Simulation summary

## B2 RuAl in Pm3̄m
r²SCAN results
lattice constant a: 2.982 Å
density: 8.015 g/cm³
mean distance to the nearest neighbour: 2.583 Å
mean distance from Ru to its 8 nearest neighbours: 2.583 Å
measured: a = 2.992 Å (diffraction), density 7.95 g/cm³ (B2)

## In₂AlAs₃ in Cm
GGA-PBEsol results
lattice constant a: 7.275 Å
lattice constant c: 4.200 Å
density: 5.089 g/cm³
mean distance to the nearest neighbour: 2.515 Å
mean distance from Al to its 4 nearest neighbours: 2.473 Å